Simulation summary

Compound; Space group; System; Functional; Remark; Result; lab value
intermetallic Li2AgPb; #216; -; PBE; -; "ρ 7.140 g/cm^3; nearest-neighbor distance averaged over all atoms 2.918 Å; lattice parameter a 6.739 Å; average Pb-site bond length (8 nearest neighbors) 2.918 Å"; a = 6.678 Å (diffraction)
Mo2N; P-31m; -; PBEsol; -; "ρ 9.543 g/cm^3; nearest-neighbor distance averaged over all atoms 2.057 Å; lattice parameter a 5.098 Å; unit cell dimension c 4.776 Å; average Mo-site bond length (3 nearest neighbors) 2.075 Å"; Mo2N (cubic, Fm-3m): density 9.46 g/cm³ (298 K)
RbSbRu2O6; #123; -; PBE; -; "ρ 6.772 g/cm^3; nearest-neighbor distance averaged over all atoms 2.118 Å; lattice parameter a 4.043 Å; unit cell dimension c 7.583 Å; average Sb-site bond length (12 nearest neighbors) 2.660 Å"; -
Sr3SSe2; #187; -; PBE; -; "ρ 4.140 g/cm^3; nearest-neighbor distance averaged over all atoms 3.100 Å; lattice parameter a 4.333 Å; unit cell dimension c 22.34 Å; average Sr-site bond length (6 nearest neighbors) 3.119 Å"; -
RuIr2Ni3Si3 (ruthenium iridium nickel silicide); #38; -; PBEsol; -; "ρ 11.52 g/cm^3; nearest-neighbor distance averaged over all atoms 2.297 Å; lattice parameter a 3.709 Å; lattice constant b 9.996 Å; unit cell dimension c 5.799 Å; average Ir-site bond length (15 nearest neighbors) 2.748 Å"; -
ZB GaAs; -; -; PBE; -; "ρ 5.062 g/cm^3; nearest-neighbor distance averaged over all atoms 2.488 Å; lattice parameter a 5.747 Å; average As-site bond length (4 nearest neighbors) 2.488 Å"; density 5.32 g/cm³ (cubic, 298 K), a = 5.65 Å (unstrained)
YAgOS; #160; -; PBEsol; -; "ρ 5.993 g/cm^3; nearest-neighbor distance averaged over all atoms 2.380 Å; lattice parameter a 3.743 Å; unit cell dimension c 16.77 Å; average S-site bond length (3 nearest neighbors) 2.502 Å"; -
W2MoTi3Si3 (tungsten molybdenum titanium silicide); #107; -; r²SCAN; -; "ρ 8.527 g/cm^3; nearest-neighbor distance averaged over all atoms 2.649 Å; lattice parameter a 3.241 Å; unit cell dimension c 25.63 Å; average Ti-site bond length (10 nearest neighbors) 2.815 Å"; -
HfPtS2Se2; #156; -; PBE+D3(BJ); -; "ρ 7.610 g/cm^3; nearest-neighbor distance averaged over all atoms 2.510 Å; lattice parameter a 3.643 Å; unit cell dimension c 22.61 Å; average Hf-site bond length (6 nearest neighbors) 2.599 Å"; -
V2CB; P4/mmm; -; PBE; -; "ρ 5.534 g/cm^3; nearest-neighbor distance averaged over all atoms 2.101 Å; lattice parameter a 2.984 Å; unit cell dimension c 4.203 Å; average B-site bond length (6 nearest neighbors) 2.107 Å"; -
Sr2MnVO6; P4/mmm; -; PBEsol; -; "ρ 5.706 g/cm^3; nearest-neighbor distance averaged over all atoms 2.040 Å; lattice parameter a 3.822 Å; unit cell dimension c 7.512 Å; average Sr-site bond length (12 nearest neighbors) 2.688 Å"; -
Pb3Si (lead silicide); #156; -; PBEsol; -; "ρ 7.738 g/cm^3; nearest-neighbor distance averaged over all atoms 2.753 Å; lattice parameter a 4.525 Å; average Pb-site bond length (4 nearest neighbors) 2.881 Å"; -
B2 CoFe; Pm-3m; -; PBEsol; -; "ρ 8.685 g/cm^3; nearest-neighbor distance averaged over all atoms 2.425 Å; lattice parameter a 2.800 Å; average Co-site bond length (12 nearest neighbors) 2.550 Å"; density 8.2 g/cm³ (wairauite), a = 2.85 Å (B2, 298 K)
HfSn3O8 (hafnium tin oxide); #115; -; PBE; -; "ρ 7.793 g/cm^3; nearest-neighbor distance averaged over all atoms 2.050 Å; lattice parameter a 3.596 Å; unit cell dimension c 10.92 Å; average Sn-site bond length (4 nearest neighbors) 2.055 Å"; -
SrGa2O4 (strontium gallium oxide); #9; -; PBEsol; -; "ρ 4.819 g/cm^3; nearest-neighbor distance averaged over all atoms 1.927 Å; lattice parameter a 5.323 Å; lattice constant b 8.904 Å; unit cell dimension c 8.467 Å; β (conventional cell) 91.36 deg"; -
AlB2N2P; #156; -; r²SCAN+D3(BJ); -; "ρ 3.283 g/cm^3; nearest-neighbor distance averaged over all atoms 1.716 Å; lattice parameter a 2.583 Å; unit cell dimension c 9.420 Å; mean radius of the first coordination shell around the aluminum site 1.975 Å"; -
Ge3N4; I-43d; -2.4% uniaxial strain along [110]; PBEsol; -; "ρ 5.818 g/cm^3; nearest-neighbor distance averaged over all atoms 1.840 Å; minimum distance from N to its nearest neighbors 1.836 Å; longest N–X distance (X = first-shell neighbor) 1.849 Å; mean ε_trans 0.661 %"; unstrained Ge3N4 (hexagonal): density 5.25 g/cm³ (powder, 298 K)
fcc Ni; -; -; PBEsol; -; "ρ 9.396 g/cm^3; nearest-neighbor distance averaged over all atoms 2.448 Å; lattice parameter a 3.462 Å; shortest Ni nearest-neighbor distance 2.448 Å"; density 8.8 g/cm³, a = 3.52 Å (cubic, 300 K)
ordered SnS0.5Se0.25Te0.25; #25; -; rev-vdW-DF2; -; "ρ 5.749 g/cm^3; nearest-neighbor distance averaged over all atoms 2.712 Å; lattice parameter a 4.271 Å; lattice constant b 4.297 Å; unit cell dimension c 11.73 Å; mean radius of the first coordination shell around the tin site 2.929 Å"; -
Zn2Ge3Cu3O8; #99; -; rev-vdW-DF2; -; "ρ 5.008 g/cm^3; nearest-neighbor distance averaged over all atoms 1.990 Å; lattice parameter a 3.824 Å; unit cell dimension c 15.13 Å; average Cu-site bond length (4 nearest neighbors) 1.941 Å"; -
CsCl-type MgPd; Pm-3m; -; PBEsol; -; "ρ 6.998 g/cm^3; nearest-neighbor distance averaged over all atoms 2.721 Å; lattice parameter a 3.142 Å; average Pd-site bond length (8 nearest neighbors) 2.721 Å"; a = 3.12 Å (diffraction)
YPdGa2; Cmmm; -; PBE; -; "ρ 6.968 g/cm^3; nearest-neighbor distance averaged over all atoms 2.665 Å; lattice parameter a 4.187 Å; lattice constant b 18.30 Å; unit cell dimension c 4.165 Å; average Y-site bond length (14 nearest neighbors) 3.270 Å"; -
Zn4GeSiO8; P3m1; -; PBEsol; -; "ρ 5.316 g/cm^3; nearest-neighbor distance averaged over all atoms 1.817 Å; lattice parameter a 5.986 Å; unit cell dimension c 4.935 Å; average Zn-site bond length (6 nearest neighbors) 2.135 Å"; -
SbNbP2I2; #187; -; PBE+D3(BJ); -; "ρ 6.272 g/cm^3; nearest-neighbor distance averaged over all atoms 2.751 Å; lattice parameter a 3.586 Å; unit cell dimension c 12.61 Å; average I-site bond length (3 nearest neighbors) 2.830 Å"; -
SrSnO2 (strontium tin oxide); #36; -; rVV10; -; "ρ 5.638 g/cm^3; nearest-neighbor distance averaged over all atoms 2.241 Å; lattice parameter a 5.063 Å; lattice constant b 5.219 Å; average Sr-site bond length (4 nearest neighbors) 2.580 Å"; -
LiGe3P3; #26; -; LDA; -; "ρ 3.917 g/cm^3; nearest-neighbor distance averaged over all atoms 2.376 Å; lattice parameter a 3.579 Å; lattice constant b 7.656 Å; unit cell dimension c 9.832 Å; average Li-site bond length (6 nearest neighbors) 2.724 Å"; -
C3Hf3N8; #44; -; PBE; -; "ρ 7.803 g/cm^3; nearest-neighbor distance averaged over all atoms 1.562 Å; lattice parameter a 5.126 Å; lattice constant b 6.655 Å; unit cell dimension c 8.529 Å; mean radius of the first coordination shell around the carbon site 1.793 Å"; -
double perovskite MgPb2TeO6; #225; +1.5% biaxial strain in the (001) plane; r²SCAN; -; "ρ 8.488 g/cm^3; nearest-neighbor distance averaged over all atoms 2.116 Å; minimum distance from Te to its nearest neighbors 1.913 Å; longest Te–X distance (X = first-shell neighbor) 1.933 Å; ε_zz (z normal to the (001) plane) -1.195 %"; -
AgGaSTe; #39; -; PBEsol; -; "ρ 5.518 g/cm^3; nearest-neighbor distance averaged over all atoms 2.442 Å; lattice parameter a 8.400 Å; lattice constant b 8.313 Å; unit cell dimension c 11.63 Å; average Ag-site bond length (4 nearest neighbors) 2.638 Å"; -
PdSe2 (palladium selenide); #61; -; rev-vdW-DF2; doubtful: the cell's symmetry or starting geometry may have kept it from a lower structure; "ρ 7.274 g/cm^3; nearest-neighbor distance averaged over all atoms 2.509 Å; lattice parameter a 6.201 Å; lattice constant b 6.222 Å; unit cell dimension c 6.258 Å; average Se-site bond length (3 nearest neighbors) 2.554 Å"; density 6.77 g/cm³ (distorted pyrite-type orthorhombic), a = 5.741, b = 5.866, c = 7.691 Å (powder, on the paper's own axes)
intermetallic Co4Al3Fe; #123; P4/mmm order with 33% unlike pairs; PBE; -; "ρ 6.670 g/cm^3; nearest-neighbor distance averaged over all atoms 2.457 Å"; -
intermetallic Sr2Hg4CdAl; #166; -; PBEsol; -; "ρ 9.462 g/cm^3; nearest-neighbor distance averaged over all atoms 3.158 Å; lattice parameter a 5.171 Å; unit cell dimension c 25.40 Å; average Al-site bond length (14 nearest neighbors) 3.374 Å"; -